DFT results

TiSnS₄ (I4̄) by GW (G0W0 from PBE) -> calculated lowest direct bandgap 2.537 eV
PbFBr, 2D form by HSE06 -> calculated lowest direct bandgap 4.553 eV, average in-plane Young's modulus Y2D 48.50 N/m
Ag₃PS₄ (I4̄2m) by HSE06 -> calculated lowest direct bandgap 2.524 eV [expt.: Ag3PS4 (Pmn21): band gap 2.43 eV (powder, diffuse reflectance)]
CuBi₂S₃F (P2₁/m), +1% uniaxial strain along [010] by PBEsol+U -> calculated lowest direct bandgap 0.289 eV
anatase HfO₂ by r2SCAN -> calculated lowest direct bandgap 5.308 eV [expt.: HfO2 (phase not stated): smallest direct gap 5.9 eV]
ZrSnS₂Se₂ (P3̄m1), on the lattice of TiSnS2Se2 by PBE0 -> calculated lowest direct bandgap 2.371 eV
orthorhombic inverse perovskite Ca₃SiO (Pnma), +1% biaxial strain in the (010) plane by HSE06 -> calculated lowest direct bandgap 0.596 eV, strain energy per atom 1.741 meV atom⁻¹, half-trace of the in-plane stress tensor (compression negative) 1.419 GPa [expt.: unstrained Ca3SiO (Pnma): band gap 0.87 eV (powder, diffuse reflectance)]
ordered Mg₀.₇₅Zn₀.₂₅O (R3̄m) by HSE06 -> calculated lowest direct bandgap 5.133 eV
BClBrI (P2₁/m) by PBE0 -> calculated lowest direct bandgap 5.408 eV
BaSrTi2O6 (R3m) by HISS -> calculated lowest direct bandgap 4.340 eV [expt.: BaSrTi2O6 (alloy, Pm-3m): smallest direct gap 3.96 eV (film, optical transmittance)]
WZ InP by RS-DDH -> calculated lowest direct bandgap 1.216 eV [expt.: InP (P63mc): band gap 1.42 eV (nanostructure, 300 K, photoluminescence)]
Ag2InF5 (Cmcm), +1% biaxial strain in the (010) plane by PBE0 -> calculated lowest direct bandgap 3.841 eV